First-principles data

Calculations on CdHgSSe (space group Cm) with B3LYP yield a calculated E<sub>g</sub> of 1.09 eV.
With HSE06, we obtain for neutral tantalum on the molybdenum site in TiMo<sub>2</sub>TaS<sub>8</sub> (space group P-6m2) (36-atom cell) a density of states N(E) averaged over approximately E<sub>F</sub> ± 0.4 eV of 0.253 states/eV per atom.
Calculations on Zr<sub>2</sub>TeSe (space group Amm2) with PBEsol yield a formation enthalpy of -1.14 eV/atom.
With PBEsol+DMFT, we obtain for Ni<sub>8</sub>Zr<sub>7</sub>Ti (space group I4/mmm) a maximum dynamically screened moment of a d shell in the paramagnetic state of 1.191 Bohr magnetons and a maximum instantaneous local moment of a d shell of 1.905 Bohr magnetons.
With r2SCAN, we obtain for lead replacing yttrium in YVO<sub>4</sub> (space group Cmcm) (1 in 6) a unit-cell parameter a of 5.805 Å, a unit cell dimension b of 8.674 Å, a c of 7.183 Å, a mean dopant-site bond length (CN = 6) of 2.351 Å and a ΔV<sub>atom</sub>/V<sub>atom</sub> of 1.070 %.
Calculations on tin replacing silicon (next to 3 Pt and 6 Zr) in ZrPtSi (space group P31m) (1 in 9) with PBEsol yield a unit-cell parameter a of 6.613 Å, a c of 3.916 Å, a mean dopant-site bond length (CN = 9) of 2.794 Å and a ΔV<sub>atom</sub>/V<sub>atom</sub> of 2.182 %.
With SevenNet-0 (machine-learned potential), we obtain for Ag<sub>2</sub>MnSiS<sub>4</sub> (space group I-42m) a bulk modulus B<sub>0</sub> of 50 GPa.
With PBEsol, we obtain for Mn4GaAl5 (space group C2/m) a density of states N(E) averaged over approximately E<sub>F</sub> ± 0.2 eV of 0.575 states/eV per atom, a spin polarization around the Fermi energy of -14.15 % and a largest atomic spin magnetic moment of 2.273 Bohr magnetons.
Calculations on a (100)-oriented Y<sub>2</sub>Ag<sub>2</sub>Sn surface (space group P4/mbm) (15.2 Å film) with HSE06 (remark: doubtful: it includes the strain energy of another functional's geometry) yield a specific surface energy of 1.03 J/m².
Calculations on PdAuIn2 (space group P-3m1) with MACE-MPA-0 (machine-learned potential) yield a bulk modulus B<sub>0</sub> of 73 GPa.
With B3LYP, we obtain for N substituting for O (site 2 of 4) in FeNbO4 (space group C2/m) (1 in 24) (remark: not the ground state) a calculated max. energy gap near E<sub>F</sub> of 2.700 eV, a calculated E<sub>gap</sub> (HOMO-LUMO) of 2.700 eV, a net magnetic moment of the simulation cell (spin only) of 29 Bohr magnetons and a largest atomic spin magnetic moment of 4.076 Bohr magnetons. Experimentally, undoped FeNbO4 (alloy, Pbcn) has a band gap of 2.08 eV (photoelectrochemical spectral response).
With HSE06, we obtain for a neutral vacancy on the magnesium sublattice (site 3 of 3) in Mg<sub>5</sub>RhCu<sub>4</sub> (space group P4/mmm) (40-atom cell) a density of states N(E) averaged over approximately E<sub>F</sub> ± 0.4 eV of 0.266 states/eV per atom.
Calculations on Ni<sub>5</sub>Cu<sub>2</sub> (space group C2/m) with r2SCAN yield a density of states N(E) averaged over approximately E<sub>F</sub> ± 0.4 eV of 1.018 states/eV per atom, a spin polarization around the Fermi energy of -68.60 % and a largest atomic spin magnetic moment of 0.735 Bohr magnetons.
With HLE16, we obtain for a neutral Pt-on-Sb antisite in PtSiSb (space group Pbca) (24-atom cell) a calculated E<sub>gap</sub> (HOMO-LUMO) of 0.000 eV.
With PBEsol, we obtain for Au<sub>8</sub>ZnAl<sub>2</sub> (space group P-1) a mean atomic volume of 16.7 Å^3/atom.
With HSE06, we obtain for germanium replacing aluminum (next to 3 P and 1 Sb) in Ga<sub>2</sub>Al<sub>2</sub>P<sub>3</sub>Sb (space group P3m1) (25% Ge) (remark: doubtful) a net magnetic moment of the simulation cell (spin only) of 0.250 Bohr magnetons and a largest atomic spin magnetic moment of 0.059 Bohr magnetons.
Calculations on magnesium replacing tin in CaGa<sub>2</sub>Sn (space group Pnma) (1 in 8) with r2SCAN yield a unit-cell parameter a of 7.328 Å, a unit cell dimension b of 4.468 Å, a c of 11.42 Å, a mean dopant-site bond length (CN = 5) of 2.720 Å and a ΔV<sub>atom</sub>/V<sub>atom</sub> of -1.089 %.
Calculations on a (001)-oriented RhNi<sub>3</sub> surface (space group Pmmn) (8.8 Å film) with HSE06 (remark: doubtful: the run may have ended in a false, metastable or unconverged electronic or spin state) yield an electron work function of 4.69 eV.
With r²SCAN-L, we obtain for TiMnO<sub>4</sub> (space group I-4m2) a magnetic moment of 0.50 Bohr magnetons per atom.
Calculations on EuFe5 (space group P6/mmm) with MACE-MPA-0 (machine-learned potential) yield a mean atomic volume of 15.4 Å^3/atom.
Calculations on a (110)-oriented chalcopyrite CdSnSb<sub>2</sub> surface (4.6 Å film) with HISS+SOC yield a calculated lowest direct band-gap energy E<sub>dir</sub> of 1.274 eV.
With r2SCAN, we obtain for RbAg3Se2 (space group C2/m) a mean atomic volume of 25.1 Å^3/atom. Experimentally, it has a volume of 24.75 Å³/atom (diffraction).
With SevenNet-l3i5 (machine-learned potential), we obtain for Be1 Hg3 Te5 Zn1 (space group P1) a mean atomic volume of 32.2 Å^3/atom.
With PBEsol, we obtain for In substituting for Mg in Mg2Pt9Ag (space group P4/mmm) (1 in 8) a density of states N(E) averaged over approximately E<sub>F</sub> ± 0.4 eV of 0.762 states/eV per atom.